Simulation summary

As measured, SrGe2 (P-3m1) has a volume of 25.11 Å³/atom (diffraction). When SrGe2 (space group R-3m) is calculated with r²SCAN, the mean atomic volume is 27 Å³/atom. When pyroxene-type BiGaO<sub>3</sub> is calculated with r²SCAN+rVV10, the mean atomic volume is 14 Å³/atom. Measurements on Ca3BiN (Pm-3m) find a volume of 23.36 Å³/atom (diffraction). When cubic antiperovskite Ca<sub>3</sub>BiN is calculated with r²SCAN, the mean atomic volume is 23 Å³/atom. When Mn<sub>2</sub>GeSe<sub>5</sub> (space group P3m1, No. 156) is calculated with r²SCAN+rVV10, the mean atomic volume is 21 Å³/atom. When Li<sub>8</sub>Mn<sub>3</sub>Ge<sub>4</sub>O<sub>15</sub> (space group Cm, No. 8) is calculated with r²SCAN+U, the mean atomic volume is 11 Å³/atom. We ran r²SCAN+rVV10 on Cd<sub>3</sub>TeSe<sub>2</sub> (space group Fdd2, No. 43) and found that its mean atomic volume is 30 Å³/atom. When lanthanum zirconium nitride (La<sub>3</sub>ZrN<sub>4</sub>) (space group P6<sub>3</sub>/mmc, No. 194) is calculated with r²SCAN, the mean atomic volume is 16 Å³/atom. We ran HSE06 on strontium mercury niobium oxide (SrHgNb<sub>2</sub>O<sub>7</sub>) (space group Imma, No. 74) and found that its mean atomic volume is 13 Å³/atom. We ran r²SCAN on intermetallic SrCu<sub>2</sub>Sn<sub>2</sub>Bi<sub>4</sub> (space group P4/mmm, No. 123) and found that its mean atomic volume is 28 Å³/atom. We ran r²SCAN on Co4Ni7PdH (space group P4/mmm) and found that its mean atomic volume is 10 Å³/atom. When bismuth niobium oxide (BiNbO<sub>3</sub>) (space group P2<sub>1</sub>/c, No. 14) is calculated with r²SCAN+rVV10, the mean atomic volume is 15 Å³/atom. When In<sub>2</sub>GeSe<sub>2</sub> (space group R3m, No. 160) is calculated with r²SCAN+rVV10, the mean atomic volume is 29 Å³/atom. We ran r²SCAN+rVV10 on manganese vanadium sulfide (Mn<sub>2</sub>VS<sub>4</sub>) (space group C2/m, No. 12) and found that its mean atomic volume is 18 Å³/atom. We ran r²SCAN+rVV10 on Ta<sub>2</sub>O<sub>4</sub>(CO<sub>3</sub>) (space group C2/c, No. 15) and found that its mean atomic volume is 11 Å³/atom. We ran r²SCAN on Sc2TiSi3 (space group Cmcm) and found that its mean atomic volume is 17 Å³/atom. We ran r²SCAN on RbNaCoMnSe<sub>3</sub> (space group C2/m, No. 12) and found that its mean atomic volume is 30 Å³/atom. We ran r²SCAN+rVV10 on Ti3NbP5 (space group P3m1) and found that its mean atomic volume is 16 Å³/atom. We ran r²SCAN on Ba2Sr2BeO5 (space group C2/m) and found that its mean atomic volume is 16 Å³/atom. We ran r²SCAN+rVV10 on InAsO<sub>4</sub> (space group P2/c, No. 13) (treated as non-magnetic) and found that its mean atomic volume is 11 Å³/atom. When Be<sub>6</sub>AsP<sub>3</sub> (space group I4<sub>1</sub>md, No. 109) is calculated with r²SCAN, the mean atomic volume is 14 Å³/atom. We ran r²SCAN on CuNiPd3Se4 (space group P21) and found that its mean atomic volume is 18 Å³/atom. We ran r²SCAN+U on strontium titanium rhenium oxide (Sr<sub>6</sub>Ti<sub>9</sub>ReO<sub>26</sub>) (space group P-3m1, No. 164) and found that its mean atomic volume is 12 Å³/atom. We ran r²SCAN on strontium lutetium oxide (Sr<sub>2</sub>Lu<sub>2</sub>O<sub>5</sub>) (space group P2<sub>1</sub>/m, No. 11) and found that its mean atomic volume is 15 Å³/atom. We ran r²SCAN on NbFe2Rh3 (space group P4/mmm) and found that its mean atomic volume is 14 Å³/atom. We ran r²SCAN on Pd6Sn2Ge (space group P-6) and found that its mean atomic volume is 16 Å³/atom. When intermetallic Nb<sub>3</sub>MoMn<sub>8</sub>Sn<sub>4</sub> (space group Pm-3m, No. 221) is calculated with r²SCAN, the mean atomic volume is 16 Å³/atom. When tantalum nitride (Ta<sub>4</sub>N) (space group Fddd, No. 70) (treated as non-magnetic) is calculated with r²SCAN, the mean atomic volume is 15 Å³/atom. When strontium cobalt phosphide (SrCoP) (space group I4<sub>1</sub>md, No. 109) is calculated with r²SCAN, the mean atomic volume is 21 Å³/atom. When cobalt tungsten nitride (Co<sub>3</sub>WN<sub>5</sub>) (space group P-1, No. 2) is calculated with r²SCAN, the mean atomic volume is 13 Å³/atom. When nickel aluminum oxide (Ni<sub>2</sub>Al<sub>2</sub>O<sub>5</sub>) (space group C2/m, No. 12) is calculated with r²SCAN+U, the mean atomic volume is 9 Å³/atom. We ran r²SCAN on intermetallic Ti<sub>2</sub>VGa (space group P4/mmm, No. 123) and found that its mean atomic volume is 16 Å³/atom. When intermetallic HfRu<sub>5</sub>Cu<sub>2</sub> (space group Pbcm, No. 57) is calculated with r²SCAN, the mean atomic volume is 14 Å³/atom.